crystal; symmetry; case; theory; remark; result; measured
BaIn2; P63/mmc; -; HSEsol+SOC; -; cell volume per atom 31.4 Å³ per atom; -
HgK2SiS4; I-42m; -; MS1; -; effective mass of electrons 0.28 m₀; -
In3Ni2; P-3m1; -; vdW-DF2; -; cell volume per atom 20.3 Å³ per atom; volume = 17.65 Å³/atom (diffraction)
AlTiSc2O; P4/mmm; -; SevenNet-0 (machine-learned potential); "doubtful: it relaxed to a cell whose proportions differ from the given one's by over 8%; without LO-TO splitting"; highest optical phonon frequency at Γ 381 cm-1; -
Zn2OS; I-42d; -1.2% (100) biaxial strain; BEEF-vdW; -; cell volume per atom 16.0 Å³ per atom; -
GaPd2La2As; P-6m2; -; HSE06; -; computed band gap 0.00 eV; -
BaMg2P2; I4/mmm; -; PET-OMat-S (machine-learned potential); -; "orientation-averaged phonon thermal conductivity at 300 K 3.522 W/m·K; in-plane (⊥ c) lattice thermal conductivity at 300 K 4.499 W/m·K; lattice contribution to the c-axis thermal conductivity at 300 K 1.567 W/m·K; mean phonon thermal conductivity κph at 300 K, excluding phonon-isotope scattering 3.614 W/m·K"; -
AgBaSb; P6_3/mmc; -; r²SCAN; without LO-TO splitting; highest optical phonon frequency at Γ 142 cm-1; -